First-principles data

Q: What does GGA-PBEsol give for a (101) thin film of elemental mercury (ca. 12 Å thick, outermost mercury exchanged for zinc)?
A: The work function is 4.4 eV.

Task: estimate the PET-OMAD-S (machine-learned potential) result for As substituting for Si in LaNi2SnSi (I4mm) (1 in 5).
Answer: substitution energy -0.3 eV

Q: What does GGA-PBE give for a (001) thin film of silicon dioxide (ca. 9 Å thick, outermost oxygen exchanged for sulfur)?
A: The electron affinity is 4.1 eV.

Q: What does DFT-LDA give for neutral V_Sc in L12 scandium trialuminide (Pm3̄m, #221) (Sc-rich case, periodic cell with 32 atoms)?
A: The defect formation energy is 2.7 eV.

In the lab, SnSSe (alloy, P-3m1) shows a band gap of 1.59 eV (nanostructure, diffuse reflectance).
Task: estimate the PBE+D3(BJ) result for a 2D slab of monoclinic SnSSe (P2/m, #10) (1-layer).
Answer: theoretical band gap 0.8 eV

Task: estimate the PBE+D3(BJ) result for 4H-CdI2 (P63mc).
Answer: hole mass (harmonic mean over directions) 0.720 m_e

When GaS (2H hexagonal, P63/mmc) is measured, the band gap is 2.7 eV (few layers, 5 layers, spectroscopic imaging ellipsometry).
Q: What does HSE06@PBE give for a 2D slab of hexagonal gallium(II) sulfide (P6̄m2, #187) (4L)?
A: The theoretical band gap is 2.4 eV.

As measured, bulk SnO2 (tetragonal, P42/mnm) has a band gap of 3.54 eV (300 K).
Q: What does HSE06@PBE give for the (110) surface of rutile SnO2 (P42/mnm) (13.5 Å film)?
A: The theoretical smallest direct gap is 2.396 eV.

Q: What does GGA-PBEsol give for neutral Liᵢ in hexagonal Y₂ScAlO₆ (yttrium scandium aluminum oxide) (P6̄m2, #187) (cell size N_atoms = 30)?
A: The theoretical gap between filled and empty levels is 0.000 eV.

Q: What does WC give for Ti_Ta (site 2 of 2) in monoclinic ordered Ta₀.₈Nb₀.₂C (C2/m, #12) (sublattice concentration 1/12) (remark: doubtful: it includes the strain energy of another functional's geometry)?
A: The substitution energy is -0.9 eV.

Task: estimate the PBEsol+U result for Rb2KCrF6 (Fm-3m).
Answer: net moment 0.3 μB per atom

Q: What does DFT-LDA give for the (110) facet of schiavinatoite (BNbO₄) (6.5 Å slab)?
A: The mean distance to the nearest neighbour is 1.559 Å, the distance between the film's outermost nuclei is 6.109 Å and the shortest distance between two atoms is 1.453 Å.